Calculated properties

Crystal, Space group, Case, Method, Remark, Result, experimental value
BiSbSeTe2, "R3m, no. 160", -, PET-OMat-S+D3(BJ) (machine-learned potential), -, bulk modulus K 36 GPa, -
face-centered cubic titanium(110) surface, -, t_film = 14.3 Å, PBEsol, -, average nearest-neighbor distance ⟨d_NN⟩ 2.791 Å; slab thickness between the outermost nuclei 12.65 Å; shortest interatomic distance 2.730 Å, -
clinoenstatite-type magnesium metagermanate(001) surface, -, t_film = 7.7 Å, PBE, -, electron affinity χ 4.62 eV, -
IrPtO4(100) surface, "P-421m, no. 113", t_film = 9.1 Å, LDA, -, work function 6.81 eV, -
hcp nickel, "P63/mmc, no. 194", -, SevenNet-l3i5 (machine-learned potential), -, volume 10.8 Å^3/atom, Ni (Fm-3m): volume 10.94 Å³/atom (diffraction)
Se (selenium), "P3121, no. 152", "substitutional iodine, -1% (0001) epitaxial strain, dopant fraction 1/27", PBEsol, doubtful, substitutional energy 0.36 eV, -
K2ClBr(11-20) surface, "R-3m, no. 166", t_film = 6.6 Å, LDA, -, average nearest-neighbor distance ⟨d_NN⟩ 3.047 Å; slab thickness between the outermost nuclei 4.540 Å; shortest interatomic distance 3.012 Å, -
W3Au, "Fm-3m, no. 225", -, RPBE, -, calculated bandgap 0.00 eV, -
Zn4Sn2SiGeN8, "P1, no. 1", -, LDA, -, average electron effective mass 0.18 m₀, -
PbSnBr6, "R3, no. 146", "freestanding sheet, 1 monolayer", PBE+D3(BJ), -, calculated lowest direct bandgap 1.836 eV, -
Ga2AlPAs2, "Pm, no. 6", "neutral antisite phosphorus on the aluminum sublattice (next to 1 As and 3 P), 24-atom cell, chemical potentials of the pure elements", PBEsol, -, formation energy E_f 2.62 eV, -
Cs2HF(11-20) surface, "R-3m, no. 166", t_film = 4.3 Å, HSE06@PBE, -, calculated lowest direct bandgap 3.223 eV, -
alpha-magnesium antimonide, -, -, PBEsol, -, calculated E_gap (HOMO-LUMO) 0.179 eV; calculated widest band gap in the vicinity of the Fermi level 0.212 eV, band gap 0.8 eV
WMo3S8, "Cm, no. 8", "freestanding sheet, 1 monolayer", MACE-MPA-0 (machine-learned potential), doubtful: it includes the strain energy of another functional's geometry, ΔH_f -0.85 eV atom⁻¹, -
ZnSiN2 (zinc silicon nitride), "R3m, no. 160", "(11-20)-oriented surface, t_film = 4.6 Å", vdW-DF-cx, -, calculated lowest direct bandgap 1.426 eV, -
NaLiNb2Br12, "Pc, no. 7", "tellurium on the bromine site (site 4 of 12), substituted fraction x = 1/24", PBE+D3(BJ), doubtful, total spin moment per cell 0.111 μB; maximum site-projected spin moment 0.044 μB, -
Hf2ZrSSe5, Cm, -, PBE+D3(BJ), -, ΔH_f -1.39 eV atom⁻¹, -
Sc5AlN6, "P2/m, no. 10", -, PET-OMat-S+D3(BJ) (machine-learned potential), -, ΔH_f -1.96 eV atom⁻¹, -
MgAl2H8 (magnesium aluminum hydride), "P-3m1, no. 164", "freestanding sheet, 2 layers thick", r2SCAN+D3(BJ), doubtful, mean interlayer distance 5.771 Å, -
ZrTiGe2Si2(100) surface, "C2, no. 5", t_film = 8.8 Å, PET-OMAD-S (machine-learned potential), -, surface energy per unit area 1.60 J m-2, -
Zn4SeO3, "Amm2, no. 38", -, PBE, -, volume 15.4 Å^3/atom, -
HfNbS4, "P-3m1, no. 164", "vanadium on the niobium site, substituted fraction x = 1/4", HSE03, doubtful, total spin moment per cell 2 μB, -
TiVP4O14, P1, -, HSE03, doubtful: it includes the strain energy of another functional's geometry, alloy formation enthalpy from the P21 parent compounds VP2O7 and TiP2O7 0.755 meV per atom, -
W2SSe3, "Pmc21, no. 26", "freestanding sheet, 2 layers thick", r2SCAN+D3(BJ), -, energy of cleavage 0.48 J m-2, -